formula & symmetry & system & method & remark & calculated smallest direct gap [eV] & expt. \\
\hline
monoclinic ScInAl2N4 & Pm, no. 6 & +1% (100) biaxial strain & GW (G0W0 from PBE) & - & 3.253 & - \\
rhombohedral TlSbO3 & R-3, no. 148 & - & HSE06@PBE & - & 3.267 & - \\
paraelectric LiTaO3 & - & ε_[0001] = +1%, uniaxial & HSE06@PBE & doubtful: the step to a band edge, which was taken from another method's bands, may not hold here & 5.229 & unstrained LiTaO3 (R3c): smallest direct gap 4.9 eV (298 K) \\
orthorhombic AuGaF4 & Cmmm, no. 65 & at the lattice parameters of AuAlF4 & r2SCAN meta-GGA & - & 0.840 & - \\
cubic PbF2 & - & shear strain of +1.5% between the [110] and [001] directions & GW (G0W0 from PBE) & - & 6.515 & unstrained PbF2 (cubic, Fm-3m): band gap 5.0 eV \\
rhombohedral Zr2PtNiSn2 & R3m, no. 160 & ε_[1-100] = -3%, uniaxial & GW (G0W0 from PBE) & - & 1.219 & - \\
rhombohedral MgLa2WO6 & R-3, no. 148 & - & PBE+U & doubtful: the gap is so narrow that the bands may be crossed or inverted & 0.195 & - \\
rock-salt MgO & - & - & HSE06 hybrid DFT & - & 6.480 & band gap 7.8 eV (rock-salt, approximate) \\
NaAlHf2O6 & P4/mmm & - & r2SCAN meta-GGA & - & 0.831 & - \\
orthorhombic Al4PAs3 & Amm2, no. 38 & -0.8% (001) biaxial strain & HSE06 hybrid DFT & - & 2.186 & - \\
Na2Sb2TeSe3 & Pm & -3% biaxial strain in the (001) plane & HSE06@PBE & - & 1.628 & - \\
tetragonal Ba2ZrSnO6 & P4/mmm, no. 123 & +3% (100) biaxial strain & HSE06@PBE & - & 3.671 & unstrained BaZr0.5Sn0.5O3 (alloy, Pm-3m): band gap 4.2 eV (UV-vis diffuse reflectance at room temperature) \\
LaAlO3 & Imma & +3.38% shear strain between [100] and [010] & AM05 & - & 3.797 & unstrained LaAlO3 (R-3c): band gap 5.6 eV (single crystal, optical measurement) \\
high quartz (SiO2) & - & ε_[1-100] = -2.4%, uniaxial & PW91 & - & 6.007 & unstrained SiO2 (P42/mnm): optical gap 8.75 eV (single crystal, 290 K, optical absorption threshold) \\
rhombohedral Sc2YAlO6 & R3, no. 146 & - & GW (G0W0 from PBE) & - & 6.666 & - \\
HgCdTe2 & R3m & on the lattice of PbCdTe2 & PBE+D3(BJ) & - & 0.369 & - \\
rock-salt SrTe & - & - & r2SCAN meta-GGA & - & 2.919 & smallest direct gap 3.6 eV (optical spectroscopy) \\
orthorhombic AgNO2 & Imm2, no. 44 & ε_[100] = +1.2%, uniaxial & r²SCAN+D3(BJ) & - & 1.903 & - \\
tetragonal Sr2TiZrO6 & P4/mmm, no. 123 & - & GGA-PBE & - & 2.109 & - \\
BaPbZr2O6 & Pmm2 & -0.8% uniaxial strain along [001] & PBE0@PBE & - & 5.605 & - \\
orthorhombic NaHZnSiO4 & P212121, no. 19 & - & GGA-PBEsol & - & 3.495 & - \\
WMo3SSe7 & - & sheet, +1% biaxial strain in its plane & HSE06@PBE & - & 1.896 & - \\
In3GaSe4 & - & two-dimensional structure & HSE06@PBE & - & 2.488 & - \\
rock-salt PbTe & Fm-3m & - & PBE0 & - & 1.738 & smallest direct gap 0.32 eV (rocksalt, 300 K) \\